First-principles data

HSE predicts that Zn2TaN3 (Cmc21) has a calculated minimum vertical gap between the valence and conduction bands of 3.58 eV.

HSE predicts that O$_{3}$PbZr (I4/m) has a calculated minimum vertical gap between the valence and conduction bands of 3.46 eV, a bandgap calculated with spin–orbit coupling (SOC) of 3.31 eV, a mass density of 6.56 g cm⁻³ and an E$_{hull}$ (compound itself excluded from the hull) of 83 meV/atom. In experiments on O3PbZr (Pbam), the density is 8.3 g/cm³.

HSE gives Bi3SbTe6 (R-3m) a calculated minimum vertical gap between the valence and conduction bands of 0.71 eV.

HSE gives F$_{4}$InLi (Pbcn) a calculated minimum vertical gap between the valence and conduction bands of 6.64 eV, a bandgap calculated with spin–orbit coupling (SOC) of 6.64 eV, a mass density of 4.65 g cm⁻³ and an E$_{hull}$ (compound itself excluded from the hull) of -7 meV/atom.

HSE predicts that skippenite (Bi$_{2}$Se$_{2}$Te) (R$\bar{3}$m) has a calculated minimum vertical gap between the valence and conduction bands of 1.19 eV and a bandgap calculated with spin–orbit coupling (SOC) of 0.18 eV. As measured, Bi2Se2Te (alloy, R-3m) has a band gap of 0.25 eV (ARPES at 10-80 K).

r2SCAN0 predicts that tetragonal BaO2 (I4/mmm) has a calculated minimum vertical gap between the valence and conduction bands of 4.74 eV, a mass density of 5.73 g cm⁻³ and an E$_{hull}$ (compound itself excluded from the hull) of -230 meV/atom. Measurements on it find a density of 5.43 g/cm³ (tetragonal).

HSE gives HgAlI4 (P-1) a calculated minimum vertical gap between the valence and conduction bands of 2.92 eV and a bandgap calculated with spin–orbit coupling (SOC) of 2.66 eV.

HSEsol gives CaO$_{4}$Sc$_{2}$ (Cmcm) a calculated minimum vertical gap between the valence and conduction bands of 4.64 eV, a mass density of 3.99 g cm⁻³ and an E$_{hull}$ (compound itself excluded from the hull) of 19 meV/atom. Experiment gives CaO4Sc2 (Pnma) a density of 3.89 g/cm³.